According to optB88-vdW, a (110)-oriented surface of La<sub>3</sub>IrPt (space group #12) (slab thickness = 8.2 Å) has a work function Φ of 2.26 eV.

At the rVV10 level, Pb substituting for Au (site 2 of 2) in TlAu3O6 (space group C2/m) (1 in 9) shows a total magnetization of the cell of 0.993 μ_B and a largest local magnetic moment (spin contribution) of 0.191 μ_B.

According to HSE06 hybrid DFT, Ti<sub>2</sub>MoC<sub>2</sub>N (space group #44) has a DOS near E<sub>F</sub> (about ±0.4 eV) of 0.265 states/eV per atom.

According to DFT (PBEsol), a (110)-oriented surface of Ir<sub>5</sub>Rh (space group #38) (slab thickness = 3.5 Å) has a mean nearest-neighbour (NN) spacing of 2.521 Å, a film thickness measured between the outermost atomic centers of 2.198 Å and a shortest interatomic contact of 2.458 Å.

At the DFT (PBEsol) level, a neutral missing Sr atom in Sr<sub>2</sub>Cu<sub>4</sub>AsSb<sub>3</sub> (space group #115) (30-site supercell, all Δμ = 0 relative to the elemental phases) shows a formation energy E<sub>f</sub> of 3.41 eV.

According to r2SCAN meta-GGA, the (100) surface of stannite Cu2CdSiTe4 (space group I-42m) (9.1 Å film) (remark: doubtful: the cells may differ in a second way, such as a distortion that only some of them made, so their differences needn't come from the stated change) has an ionization potential (IP) of 5.22 eV.

According to r2SCAN meta-GGA, a (110)-oriented surface of Ti<sub>2</sub>ZnGe<sub>3</sub> (space group #38) (slab thickness = 7.7 Å) has a surface energy per unit area of 1.27 J m-2.

At the rev-vdW-DF2 level, a neutral missing Se atom (site 1 of 2) in TiMoSeTe<sub>3</sub> (space group #156) (36-site supercell, all Δμ = 0 relative to the elemental phases) shows a formation energy E<sub>f</sub> of 3.05 eV.

At the DFT (PBEsol) level, IrRhZnIn (space group #215) shows a bulk elastic modulus of 203 GPa.

According to SOGGA, the (11-20) surface of RhPtCu2 (space group R3m) (6.6 Å film) (remark: doubtful) has a DOS near E<sub>F</sub> (about ±0.2 eV) of 1.321 states/eV per atom.

At the EAM (force field) level, PdPt5Cu4 (space group P2/m) shows a V/N of 13.6 A^3/atom.

According to vdW-DF3-opt2, Ca5Pb3 (space group P63/mcm) has a DOS near E<sub>F</sub> (about ±0.4 eV) of 0.699 states/eV per atom.

At the PET-OMAD-S (machine-learned potential) level, La<sub>4</sub>Cs<sub>4</sub>SeS<sub>3</sub>Te<sub>4</sub> (space group #160) shows a c<sub>44</sub> of 17.85 GPa, a maximum phonon frequency at Γ (simulation cell) of 230.7 cm-1, an alloy formation enthalpy from the R3m parent compounds LaCsSeTe and LaCsSTe of 0.707 meV atom⁻¹, a ν<sub>VRH</sub> of 0.287, a v<sub>L</sub> (polycrystal) of 3.129 km s⁻¹ and a S-wave velocity of the polycrystalline material of 1.710 km s⁻¹.

At the DFT (PBEsol) level, the (001) surface of SrPdP (space group P213) (6.4 Å film) shows a work function Φ of 3.81 eV.

According to r2SCAN meta-GGA, neutral H in an interstitial position in AgGeTaO<sub>5</sub> (space group #15) (32 atoms/cell) has a largest displacement of a host atom of 0.613 Å.

According to PET-MAD-S 1.6 (machine-learned potential), InGa<sub>3</sub>N<sub>2</sub>As<sub>2</sub> (space group #160) has a V/N of 17.7 A^3/atom.

At the r2SCAN-L level, Hf incorporated on the Ti sublattice (site 5 of 5) in Ti<sub>7</sub>VSi<sub>8</sub> (space group #47) (7.14% Hf doping) shows a DOS near E<sub>F</sub> (about ±0.4 eV) of 0.631 states/eV per atom.

At the rev-vdW-DF2 level, a nanosheet of Ge<sub>2</sub>SSe (space group #26) (thickness 1 layer) shows a theoretical E<sub>g</sub> (direct) of 1.382 eV. Measurements on bulk Ge2SSe (alloy, Pnma) find a smallest direct gap of 1.38 eV (polarised absorption and photoreflectance).

According to r2SCAN meta-GGA, ScPdGa<sub>4</sub> (space group #11) has a unit cell dimension a of 4.101 Å, a b-axis lattice constant of 6.666 Å and a c lattice constant of 7.752 Å.

According to r2SCAN meta-GGA, a (100)-oriented surface of Pd<sub>8</sub>AuIn<sub>2</sub> (space group #12) (slab thickness = 13.4 Å) has a theoretical band gap E<sub>g</sub> of 0.00 eV.

At the Stillinger-Weber (force field) level, Zn4SeSTe2 (space group I-4) shows a Hill-averaged shear modulus G<sub>H</sub> of 33.38 GPa, a Hill Young's modulus E<sub>H</sub> of 88.25 GPa, a maximum phonon frequency at Γ (simulation cell) of 414.6 cm-1, an alloy formation enthalpy from the I-42d parent compounds Zn<sub>2</sub>SeTe and Zn<sub>2</sub>STe of 0.860 meV atom⁻¹, a ν<sub>VRH</sub> of 0.322 and a v<sub>L</sub> (polycrystal) of 4.926 km s⁻¹.

At the r2SCAN meta-GGA level, a (100)-oriented surface of ScRhAu<sub>2</sub> (space group #139) (slab thickness = 5.8 Å) shows a surface energy per unit area of 1.82 J m-2.

According to HSE06 hybrid DFT, As incorporated on the O sublattice in BaCu<sub>2</sub>O<sub>2</sub> (space group #141) (site fraction 1/12) (remark: doubtful) has a theoretical largest gap near E<sub>F</sub> of 1.028 eV.

At the r2SCAN meta-GGA level, a (100)-oriented surface of D022 TaNi<sub>3</sub> (slab thickness = 3.6 Å) shows a surface energy per unit area of 2.96 J m-2.

According to r2SCAN meta-GGA, a neutral missing Se atom (3-fold site) in Cr<sub>4</sub>GeSe<sub>8</sub> (space group #216) (26 atoms/cell) has a mean outward displacement of first-shell atoms from the defect site of 0.104 Å and a largest displacement of a host atom of 0.117 Å.

At the r2SCAN meta-GGA level, Mg<sub>2</sub>In<sub>5</sub>Bi (space group #55) shows a DOS near E<sub>F</sub> (about ±0.4 eV) of 0.416 states/eV per atom.

At the MS1 level, a neutral missing Te atom (site 4 of 4) in SnGeTe<sub>2</sub> (space group #6) (32-site supercell, all Δμ = 0 relative to the elemental phases) (remark: doubtful: it includes the strain energy of another functional's geometry) shows a formation energy E<sub>f</sub> of 1.48 eV.

At the DFT (PBEsol) level, Mn<sub>5</sub>Fe<sub>2</sub>Ni<sub>3</sub> (space group #123) shows a unit cell dimension a of 2.849 Å, a c lattice constant of 13.95 Å, a calculated density of 8.247 g/cc, a mean nearest-neighbour (NN) spacing of 2.442 Å and a shortest interatomic contact of 2.426 Å.

At the HSE06 hybrid DFT level, Ba3SrMg2Si4O14 (space group Cm) shows a mean Ba–neighbor distance (8 nearest neighbors) of 2.793 Å and a mean Sr–neighbor distance (8 nearest neighbors) of 2.690 Å.

According to MACE-MPA-0 (machine-learned potential), a (10-10)-oriented surface of Ni<sub>2</sub>Cu<sub>3</sub>Al<sub>3</sub> (space group #189) (slab thickness = 16.8 Å) has a surface energy per unit area of 1.77 J m-2.

At the HSE06 hybrid DFT level, the (101) surface of VMo4Si3 (space group I4/mcm) (10.7 Å film) shows a work function Φ of 4.32 eV.

At the LAK level, Mo<sub>3</sub>RuGe<sub>4</sub> (space group #146) (remark: doubtful: it includes the strain energy of another functional's geometry) shows an alloy formation enthalpy from the P213 parent compounds RuGe and MoGe of 33.26 meV atom⁻¹.